First-principles data

DD-RSH-CAM predicts that tetragonal Cs1 Hg1 Na1 Te2 (I-4m2) has a calculated lowest direct bandgap of 1.418 eV.
Measurements on MgZn2O3 (alloy, P63mc) find a band gap of 3.99 eV (film, optical transmission). HSE06 gives MgZn2O3 (Cmc21) a calculated lowest direct bandgap of 3.145 eV.
MS-PBEl gives rhombohedral Al1 Cd1 P1 S1 (R3m) a calculated lowest direct bandgap of 2.313 eV.
HSE06 predicts that tetragonal Lu1 Mg1 N1 O1 (P4/mmm) has a calculated lowest direct bandgap of 2.093 eV.
HSE06 gives LiIrTe2 (P-3m1) a calculated lowest direct bandgap of 1.054 eV and a harmonic average of the effective mass of holes over crystal directions of 0.359 m_0.
r2SCAN predicts that tetragonal ordered Na0.5Li0.5AlTe2 (I-4) has a calculated lowest direct bandgap of 2.922 eV.
HSE06 predicts that orthorhombic ordered AlP0.25As0.75 (Amm2) (external pressure of 4 GPa) has a calculated lowest direct bandgap of 2.016 eV.
DD-RSH-CAM gives rhombohedral Bi1 Cl6 In1 Li2 (R-3) a calculated lowest direct bandgap of 4.692 eV.
HSE06 gives ZnHgTi2O6 (R3) (+2.4% uniaxial strain along [0001]) a calculated lowest direct bandgap of 3.967 eV.
LDA predicts that cubic Ir1 Nb1 Sn1 (F-43m) has a calculated lowest direct bandgap of 1.036 eV.
HSE12 predicts that monoclinic Bi1 Na2 O4 Y1 (P2/m) (external pressure of 2.5 GPa) has a calculated lowest direct bandgap of 3.776 eV.
revPBE0 predicts that cubic H1 N1 Ti1 (F-43m) has a calculated lowest direct bandgap of 2.110 eV.